formula & space group & system & method & remark & result & measured \\
\hline
zabuyelite (Li2CO3) & C2/c & - & HSE06+BSE & - & E$_b$^exc of the direct-exciton ground state 3.620 eV; lowest bright exciton energy 6.310 eV; index of refraction at 589 nm (excitons included) 1.643 & refractive index = 1.43 (monoclinic, at 589 nm, lower of two listed values) \\
SrCuPtGe2 & I-4m2 & - & GGA-PBEsol & - & c-axis resistivity scaling figure of merit (ρ$_{0λ}$) 12.69 10⁻¹⁶ Ω m² & - \\
Hf2SnSSe5 & P3m1 & - & r2SCAN+D3(BJ) & without LO-TO splitting & highest optical phonon frequency at Γ 301 1/cm & - \\
ordered Hf$_{0.5}$Zr$_{0.5}$N & Pmma & - & HSE06 & - & computed band gap 0.00 eV & - \\
SnI$_2$ & P3m1 & +3.38% shear deformation between [0001] and [1$\bar{1}$00] & DD-RSH-CAM & - & computed band gap 2.62 eV & SnI2 (C2/m): optical gap = 2.57 eV (the direct exciton band, at 13 K, by polarised reflectivity, on a single crystal) \\
TiFeIrIn & F$\bar{4}$3m & - & HSE06 & - & heat of formation -0.29 eV per atom & - \\
K$_3$HCl$_2$ & P$\bar{3}$m1 & uniaxial strain ∥ [11$\bar{2}$0]: -1.5% & PET-OMat-S (machine-learned potential) & - & E(ε) − E(0) 0.390 meV per atom; σ (uniaxial, tension positive) -0.286 GPa & - \\
Zn3SnSe4 & I-42m & - & AM05 & - & cell volume per atom 25.8 Å³ per atom & - \\
Ag2Zr2Zn & I4/mmm & - & PET-MAD-S 1.6 (machine-learned potential) & without LO-TO splitting & highest optical phonon frequency at Γ 190 1/cm & - \\
In$_2$AlBP$_4$ & Amm2 & - & HISS & - & computed band gap 1.31 eV & - \\
Ir$_2$Au & Fd$\bar{3}$m & - & HSE06 & - & net magnetization 0.50 μ_B/atom & - \\
ordered Mg$_{0.5}$Cd$_{0.25}$Zn$_{0.25}$Se$_{0.75}$S$_{0.25}$ & Cm & - & GGA-PBEsol & - & cell volume per atom 24.8 Å³ per atom & - \\
Cd2SSe & I41/amd & at 2 GPa & PET-MAD-S 1.6 (machine-learned potential) & - & cell volume per atom 21.0 Å³ per atom & - \\
Mg2Si & Fm-3m & +2% biaxial strain in the (110) plane & WC & doubtful: the gap is so narrow that the bands may be crossed or inverted & computed smallest direct gap 1.543 eV & unstrained Mg2Si (Fm-3m): smallest direct gap = 2.17 eV \\
Hf5AlC2 & P-6m2 & - & SCAN & doubtful: it includes the strain energy of another functional's geometry & heat of formation -0.67 eV per atom & - \\
VWS2Te2 & P3m1, trigonal & cell parameters taken from NbWS2Te2 & HSE06 & - & net magnetization 0.20 μ_B/atom & - \\